Sb_Si in tetragonal GeSiO4 in I-4, #82 (1 in 5) was studied in rSCAN, where its theoretical largest energy gap near the Fermi level equals 2.603 eV and its theoretical E_gap (HOMO-LUMO) equals 0.553 eV.
Neutral O_i in rutile germania in P4_2/mnm, #136 (24-atom cell) was studied in HSE06@PBE, where its theoretical largest energy gap near the Fermi level equals 3.039 eV and its theoretical E_gap (HOMO-LUMO) equals 3.039 eV. As measured, undoped GeO2 (rutile, P42/mnm) has a band gap of 4.68 eV (10 K, optical absorption).
Within PBEsol, monoclinic Cs2SiSe3 in C2/m, #12 is found to have a theoretical largest energy gap near the Fermi level of 2.116 eV and a theoretical E_gap (HOMO-LUMO) of 2.116 eV.
tetragonal AlGa2InAs4 in P-4m2, #115 was studied in LDA, where its theoretical largest energy gap near the Fermi level equals 0.253 eV and its theoretical E_gap (HOMO-LUMO) equals 0.253 eV.
rhombohedral BiSbSe2Te in R3m, #160 was studied in revTPSS, where its theoretical largest energy gap near the Fermi level equals 0.635 eV and its theoretical E_gap (HOMO-LUMO) equals 0.635 eV. In experiments on BiSbSe2Te (alloy, R-3m), the band gap is 0.26 eV (5 K, onset of infrared transmittance).
Within HSE06@PBE, a nanosheet of germanium monosulfide is found to have a theoretical largest energy gap near the Fermi level of 2.499 eV and a theoretical E_gap (HOMO-LUMO) of 2.499 eV.
O_N (site 1 of 2) in orthorhombic GaSc2N3 in Immm, #71 (1 in 15) was studied in mBJ, where its theoretical largest energy gap near the Fermi level equals 1.990 eV and its theoretical E_gap (HOMO-LUMO) equals 0.000 eV.
A neutral S vacancy (site 3 of 4) in W3MoS8 in P-6m2 (48-atom cell) was studied in PBE+D3(BJ), where its theoretical largest energy gap near the Fermi level equals 0.376 eV and its theoretical E_gap (HOMO-LUMO) equals 0.376 eV. Measurements on Mo0.25W0.75S2 (alloy, P63/mmc) find a band gap of 2.27 eV (1 layer, 300 K, scanning tunnelling spectroscopy).